First-principles data

Formula	Symmetry	System	expt.	Functional	Remark	Computed bandgap [eV]
monoclinic PbK2SeTe	P21/m, monoclinic	-	-	DD-r²SCANH	-	2.12
trigonal AlNiPdHf(11-20)	P-3m1, trigonal	10.4 Å thick	-	r2SCAN	-	0.00
tetragonal NiCaSb2(100)	P4/nmm, tetragonal	6.5 Å thick	-	HSE06	-	0.00
tetragonal Ta3Ge2(100)	P4/mbm, tetragonal	13.6 Å thick	-	r²SCAN+SOC	-	0.00
YVO4	I41/amd	-	band gap = 3.7 eV (host lattice of activated phosphor)	M05	-	5.49
orthorhombic GeSiO4	Pmmm, orthorhombic	-	-	GW (G0W0 from HSE06)	-	6.69
rhombohedral NiFe2Mn	R-3m, rhombohedral	-	-	PBEsol	doubtful	0.00
trigonal Al2AsSb	P3m1, trigonal	-	-	HSE06	-	1.16
SrPd2P4	I4/mmm	-	-	HSE06	-	0.00
orthorhombic GaIn4Te5(100)	Immm, orthorhombic	8.6 Å thick	-	HSE06	-	0.00
monoclinic BiSn2Au3(010)	P21/m, monoclinic	4.2 Å thick	-	HSE06	-	0.00
monoclinic Sr4SbAsBr2	P21/m, monoclinic	-	-	PBEsol	-	0.88
monoclinic SnPd6Mg5(001)	P2/m, monoclinic	19.9 Å thick	-	HSE03	-	0.00
monoclinic BiCuBaSe3(010)	P21/m, monoclinic	10.4 Å thick	-	r2SCAN	-	0.97
hexagonal Al3Cu2PtZr3(10-10)	P-62m, hexagonal	5.7 Å thick	-	HSE12s	-	0.00
delafossite CuScO2(11-20)	R-3m, rhombohedral	8.0 Å thick	bulk CuScO2 (3-layer polytype, R-3m): optical gap = 3.88 eV (powder, UV-vis absorption spectra)	HISS	-	4.04